First-principles data

According to GGA-PBE, NaSb [P4/mmm, tetragonal] has a ρ_calc of 4.552 g/cm^3, a mean NN distance of 3.297 Å, a unit cell dimension a of 3.297 Å, a cell length c of 4.858 Å and a ⟨d⟩ from the Sb site to its 12 NNs of 3.343 Å. When NaSb (monoclinic, P21/c) is measured, the density is 4.03 g/cm³ (calculated from crystal structure). According to LAK, ZrTiAs2 [P-6m2] (P-6m2 order with 9% unlike pairs) (remark: doubtful: it includes the strain energy of another functional's geometry) has a ΔEf of -1.00 eV atom⁻¹. At the r2SCAN+D4 level, a sheet of BiSbSe2Te shows a valence band maximum below the vacuum level of 5.73 eV. According to GGA-PBE, Ga2S2Te [I41md, tetragonal] has a unit cell dimension a of 7.225 Å, a cell length c of 10.35 Å, a ρ_calc of 4.071 g/cm^3 and a mean NN distance of 2.377 Å. According to PET-OMat-S (machine-learned potential), La4AgAuCu2Se8 [P2, monoclinic] (uniaxially strained by -3% along [010]) has a strain energy Es of 2.446 meV atom⁻¹ and a uniaxial stress (tension positive) of -1.070 GPa. At the PET-OMAD-S (machine-learned potential) level, Nb8CN7 [C2/m, monoclinic] shows a ΔEf of -1.26 eV atom⁻¹. According to SevenNet-0 (machine-learned potential), Ba2ZrSnO6 [P4/mmm, tetragonal] (remark: without LO-TO splitting) has an ω_max(Γ) of 669 cm^-1. At the DFT-LDA level, Ba3SrNb2O9 [P-3m1, trigonal] shows a V/N of 15.0 A^3/atom. Experiment gives Ba3SrNb2O9 (P63/mmc) a volume of 16.33 Å³/atom (diffraction).